DFT results

With DFT-r2SCAN, we obtain for a neutral arsenic-on-phosphorus antisite defect (site 4 of 5) in In6GaP5As2 (space group Cm) (42-atom cell, μi = μi(pure element)) a defect formation energy of 0.06 eV. Calculations on chalcopyrite AgAlSe2 with DFT-PBEsol yield a volume of 24.1 Å³/atom. As measured, it has a volume of 23.83 Å³/atom (diffraction). Calculations on Rb2WClBr5 (space group I4mm) with mBEEF yield a density of states within about 0.4 eV of the Fermi level of 0.858 states/eV per atom. With DFT (LDA), we obtain for a sheet of ZrS2I2 (space group C2/m) (1 layer) an electron affinity of 4.69 eV. With DFT-HSE06, we obtain for substitutional bromine on the oxygen site in Ba2SrSeO6 (space group Fm-3m) (1 out of 24) (remark: doubtful: it includes the strain energy of another functional's geometry) a substitution energy of 4.09 eV. Calculations on a (100) slab of ordered Hg0.5Zn0.5S (space group Pmn2_1) (9.8 Å thick film) with DFT-PBEsol yield a surface energy of 0.34 J/m2. With DFT (LDA), we obtain for CeFe2Ge2 (space group I4/mmm) a density of states within about 0.4 eV of the Fermi level of 1.848 states/eV per atom. Calculations on Sr2CdO3 (space group Imm2) with DFT-HSE06 yield a calculated widest gap near the Fermi level of 2.905 eV and a calculated gap between filled and empty levels of 2.905 eV. With DFT-r2SCAN, we obtain for substitutional manganese on the vanadium site in V2W (space group Fd-3m) (1 out of 16) a density of states within about 0.4 eV of the Fermi level of 0.740 states/eV per atom. Calculations on ordered Au2Zn0.5Hg0.5GeS4 (space group Pm) with DFT-r2SCAN yield a mean distance from Hg to its 6 nearest neighbours of 2.771 Å and a mean distance from Zn to its 6 nearest neighbours of 2.605 Å. Calculations on SrAsP2 (space group Cm) with DFT-r2SCAN yield a density of states within about 0.4 eV of the Fermi level of 0.043 states/eV per atom and an energy of mixing from SrP3 and SrAs3 in the C2/m structure of 17.04 meV/atom. With DFT-PBEsol, we obtain for a neutral oxygen vacancy (site 1 of 2) in Sr3MoO6 (space group R-3) (40-atom cell, μi = μi(pure element)) a defect formation energy of 5.49 eV.